DFT results

With GGA-PBEsol, we obtain for CrFeNiCu (P4mm) a formation energy per atom of 0.13 eV atom⁻¹.

With GGA-PBE, we obtain for YRe2SiC (Cmcm) a volume of 15.7 Å3/atom.

Calculations on the (010) facet of Ba3Al2Si2 (Immm) (t_film = 12.5 Å) with GGA-PBEsol yield a density of states within about 0.2 eV of the Fermi energy of 0.697 states/eV per atom.

Calculations on a neutral germanium-site vacancy (next to 2 Ge and 2 Si) in SiGe (Cm) (Ge-rich limit, 30-atom supercell) with DFT-LDA yield a defect formation enthalpy ΔH_f of 3.37 eV.

Calculations on AlGa3P4 (P-43m) with GFN1-xTB (tight binding) yield an arithmetic mean of the Voigt and Reuss shear moduli of 38.14 GPa, an E_Hill of 96.74 GPa, a C11 of 104.9 GPa, a C12 of 51.92 GPa and a C44 of 48.68 GPa.

With PET-OMat-S+D3(BJ) (machine-learned potential), we obtain for the (11-20) facet of dicesium oxide (R-3m) (t_film = 6.4 Å) a surface energy per unit area of 0.28 J/m².

Calculations on an antimony dopant on a hafnium site in HfTiS4 (P-3m1) (doped with 25% antimony) with PBE+D3(BJ) (remark: doubtful: the moment doesn't fit the electron count, so bands are partly filled on this k-mesh) yield a cell spin magnetic moment of 0.555 Bohr magnetons and a highest spin magnetic moment among all atomic sites of 0.090 Bohr magnetons.

Calculations on the (001) facet of AuBe (P213) (t_film = 11.6 Å) with DFT-LDA yield an E_vac − E_F of 5.05 eV.

With GGA-PBE, we obtain for a lead dopant on an aluminum site in Cu2InAlO4 (P-3m1) (on 1 of 4 sublattice sites) a lattice parameter a of 3.223 Å, a lattice parameter c of 11.59 Å, a mean dopant–neighbour distance over the 6 closest atoms of 2.329 Å and a change in cell volume per atom of 7.284 %.

Calculations on the (110) surface of Mo (Im-3m) (6.7 Å film) with DFT-LDA yield an E_vac − E_F of 4.64 eV. Experiment gives it a work function of 4.95 eV ((110) face).

With GGA-PBEsol, we obtain for the (11-20) facet of BaHfN2 (R3m) (t_film = 9.1 Å) a surface energy per unit area of 0.79 J/m².

With GGA-PBE, we obtain for the (100) surface of GaScO3 (C2/m) (6.3 Å film) a calculated minimum vertical band gap of 3.572 eV.